DFT (PBEsol) gives rhombohedral PbSnSSe (R3m) (remark: doubtful: the gap is so narrow that the bands may be crossed or inverted) a calculated smallest direct gap of 0.135 eV. DFT (PBEsol) gives rutile-type ruthenium dioxide (+2.4% biaxial strain in the (001) plane) a lattice constant a of 4.576 Å, a lattice constant c of 3.034 Å, a density of 6.956 g/cm³, a mean distance to the nearest neighbour of 1.963 Å, a shortest distance from O to its first shell of neighbours of 1.963 Å and a longest distance from O to its first shell of neighbours of 1.980 Å. Measurements on unstrained RuO2 (tetragonal, P42/mnm) find a = 4.51, c = 3.11 Å and a density of 7.05 g/cm³ (298 K). PET-OMat-S (machine-learned potential) gives Ni5Te8 (P-3m1) a volume of 22 Å³ per atom. PET-OMat-S (machine-learned potential) predicts that CoPdGe2 (P21) has a shear modulus (Hill average) of 31.82 GPa, a Young's modulus (Hill average) of 86.63 GPa, a Poisson's ratio (Hill average) of 0.361, a longitudinal speed of sound in a polycrystal of 4.032 km/s, a transverse speed of sound in a polycrystal of 1.881 km/s and an elastic Debye temperature of 259.6 K. WC gives cubic Ag3Zn (Pm-3m) (remark: doubtful) a density of states within about 0.2 eV of the Fermi level of 0.259 states/eV per atom. PBE+D3(BJ) predicts that hexagonal ordered AlSe0.5S0.5 (P-6m2) (+2.25% biaxial strain in the (0001) plane, other dimensions held) (remark: without LO-TO splitting) has a top optical phonon of 469 cm⁻¹. vdW-DF-cx predicts that AuNi3Sn4 (Pmma) has a volume of 19 Å³ per atom. DFT (PBEsol) predicts that orthorhombic Li4C2PN3 (Amm2) (+1.2% uniaxial strain along [001]) has a volume of 14 Å³ per atom. AM05 gives triclinic HgV2P4O14 (P-1) (-3% biaxial strain in the (010) plane, other dimensions held) a largest spin moment on one atom of 1.467 μB, an energy relative to the unstrained cell of 12.05 meV/atom and a mean in-plane stress, positive in tension of -5.711 GPa. MACE-MPA-0 (machine-learned potential) gives trigonal TiO2 (titanium dioxide) (P3121) (+1.5% uniaxial strain along [0001], other dimensions held) an energy relative to the unstrained cell of 0.815 meV/atom and a uniaxial stress, positive in tension of 0.886 GPa. DFT (PBE) predicts that orthorhombic Ta3TiC4 (Pmmm) (+3% uniaxial strain along [010]) (remark: doubtful: the k-mesh, or the interpolation on it, may be too coarse) has a density of states within about 0.2 eV of the Fermi level of 0.338 states/eV per atom. r2SCAN+SOC predicts that trigonal CdHgSTe (P3m1) (+1% uniaxial strain along [0001]) has a volume of 30 Å³ per atom. DFT (r2SCAN) predicts that AgGaTe2 (I-42d) has a bulk modulus of 47 GPa. Experimentally, it has a bulk modulus of 41.21 GPa (powder). MACE-MPA-0 (machine-learned potential) predicts that Ga2AsCl (P-6m2) (remark: doubtful: it includes the strain energy of another functional's geometry) has an energy of formation of -0.2 eV per atom. DFT (r2SCAN) gives tetragonal TlRbH2 (P4/mmm) a volume of 21 Å³ per atom. MACE-MPA-0 (machine-learned potential) predicts that trigonal Ge3C (P3m1) has a bulk modulus of 82 GPa.